DFT results

Formula; Space group; Case; Method; Remark; Result; lab value
Au₂CsK₂(100) slab; Cmc2₁; 7.7 Å film; PET-MAD-S 1.6 (machine-learned potential); -; surface energy σ 0.2 J m⁻²; -
InPd₃(311) slab; Pm3̄m; 7.2 Å film; DFT-PBEsol; -; density of electronic states g(E) within roughly 0.2 eV on either side of the Fermi level 0.836 states/eV per atom; -
Sc₃Zr(0001) slab; P6₃/mmc; 5.1 Å film; TM; -; density of electronic states g(E) within roughly 0.2 eV on either side of the Fermi level 1.964 states/eV per atom; -
I₆MnSbTl; P312; neutral I vacancy (V_I), 27-atom cell; DFT (r2SCAN); -; "mean radial shift ⟨Δr⟩ of the defect's first neighbours (negative if inward) 0.056 Å; maximum change in position of a host atom 2.440 Å"; -
Al₅Cr; C2/c; Mo replacing Cr (Mo_Cr), 1 in 6; DFT-PBEsol; -; density of electronic states g(E) within roughly 0.4 eV on either side of the Fermi level 0.355 states/eV per atom; -
La₄SbSi₂; I4̄2d; Cu replacing Si (Cu_Si), 1 in 8; DFT (r2SCAN); -; substitutional energy 1.9 eV; -
SeSi₂; Cmcm; 2D sheet, 1 layer; DFT (LDA); -; formation energy per atom -0.1 eV atom⁻¹; -
Al₄NP₃; Amm2; Pb replacing Al (Pb_Al) (next to 4 P), 1 in 24; PET-MAD-S 1.6 (machine-learned potential); -; substitutional energy 2.8 eV; -
BaClNSr(112̄0) slab; R3m; 15.7 Å film; optB88-vdW; doubtful: it includes the strain energy of another functional's geometry; surface energy σ 0.8 J m⁻²; -
Zn2SnGeP4; I-4; -; DFT (r2SCAN); -; mean atomic volume 21 Å³/atom; -
Ag₅S₄Sb; Cmc2₁; Ti replacing Sb (Ti_Sb), 1 in 4; DFT (r2SCAN); -; "calculated largest eigenvalue gap in the neighborhood of the Fermi level 0.851 eV; calculated energy of the lowest unoccupied state relative to the highest occupied state 0.851 eV"; undoped Ag5S4Sb (stephanite, Cmc21): band gap 1.62 eV (powder, diffuse reflectance spectroscopy)
CaIrSn; -; (100)-oriented slab, about 11 Å thick (on the ordered crystal's own axes), with Sr for the outermost Ca; DFT-PBEsol; -; work function 3.1 eV; -